First-principles data

BaNiS2 [P4/nmm] / SevenNet-l3i5 (machine-learned potential) / volume per atom 22 A^3/atom [experiment: volume = 21.82 Å³/atom (diffraction)]
C14 HfAl2 [P63/mmc], (10-10) surface, 13.5 Å film / GGA-PBEsol / average nearest-neighbour interatomic distance 2.713 Å / geometric slab thickness excluding atomic radii 12.53 Å / min. internuclear distance 2.458 Å
GaBi, thin (110)-oriented layer, slab thickness of about 13 Å / GGA-PBE (remark: doubtful) / WF 3.8 eV
cubic Si₃As₄ [P-43m], neutral As-on-Si antisite (AsSi), cell size N_atoms = 28 / LDA / average outward breathing displacement of the defect's nearest neighbours 0.125 Å / maximum change in position of a host atom 0.137 Å
hexagonal TiO₂ (11-20) surface [P6₂22], d_slab = 6.7 Å / r2SCAN+D3(BJ)-ATM / ionization energy 7.2 eV [experiment: TiO2 (phase not stated): ionisation energy = 7.3 eV]
orthorhombic Ru₂NiAl₃ [Cmmm], Au dopant on a Ru site (AuRu), 25% Au doping, +0.75% biaxial strain in the (001) plane / LDA (VWN) / DOS near E_F (about ±0.4 eV) 0.354 states/eV per atom
rhombohedral Sb₂Te₃ [R-3m] / PBE+D3(BJ) / volume per atom 31 A^3/atom [experiment: volume = 31.97 Å³/atom (302 K, diffraction)]
trigonal LaYO₃ (11-20) surface [P3m1], d_slab = 7.6 Å / GGA-PBE (remark: doubtful: it includes the strain energy of another functional's geometry) / specific surface energy 1.0 J/m^2
trigonal Si₃Ge₂Sn (11-20) surface [P3m1], 8.1-Å-thick slab passivated with hydrogen / GGA-PBE / theoretical E_g^dir 1.167 eV
SnSi2Ge3 [Cmc21] / GGA-PBE / bulk modulus K 63 GPa
tetragonal Mo₂Cr [I4/mmm] / r²SCAN (remark: doubtful: it includes the strain energy of another functional's geometry) / formation enthalpy 0.2 eV/atom
rhombohedral Ga (0001) surface [R-3m], d_slab = 6.1 Å / rev-vdW-DF2 (remark: doubtful: it includes the strain energy of another functional's geometry) / specific surface energy 0.5 J/m^2 [experiment: Ga (Cmce): mean surface energy = 0.767 J/m² (283 to 293 K)]